Computed values

With WC, we obtain for a (001) film of MgO (about 10 Å thick) a calculated Eg of 4.0 eV.

Calculations on tetragonal ordered PbSnSe1.5S0.5 [No. 139] with rev-vdW-DF2 yield a calculated Eg of 0.0 eV.

With r2SCAN meta-GGA, we obtain for tetragonal Hf3C2N [No. 139] a calculated Eg of 0.0 eV.

Calculations on CuPt-type In0.5Al0.5P with PBE+D3(BJ) yield a calculated Eg of 1.4 eV. In experiments on In0.5Al0.5P (alloy, F-43m), the smallest direct gap is 2.69 eV (film, 5 K).

With HSE06@PBE, we obtain for a monoclinic Ga2AlPAs2(010) slab [No. 8] (5.9 Å film) a calculated Eg of 1.0 eV.

With HSE06@PBE, we obtain for a sheet of YBiTe3 [R3m] (2 layers) a calculated Eg of 0.9 eV.

Calculations on the (010) surface of Mo2C [Pbcn] (6.1 Å film) with DFT (PBE) yield a calculated Eg of 0.0 eV. Measurements on bulk Mo2C (alpha-Mo2C, orthorhombic, Pbcn) find a band gap of 0 eV (a metal, no gap).

Calculations on a tetragonal ordered Mg0.5Cd0.5Se(110) slab [No. 122] (10.6 Å film) with PBE0@PBE yield a calculated Eg of 3.5 eV.

Calculations on the (11-20) surface of In2AlSb2As [P3m1] (11.1 Å film) with DFT-LDA yield a calculated Eg of 0.7 eV.

Calculations on Al3P2As [Imm2] with HSE06@PBE yield a calculated Eg of 2.2 eV.

Calculations on monoclinic ordered Hf0.5Zr0.5O2 [No. 4] with DFT (PBE) yield a calculated Eg of 4.0 eV.

With HSE06 hybrid DFT, we obtain for cubic ordered In0.25Al0.75As [No. 215] a calculated Eg of 2.0 eV.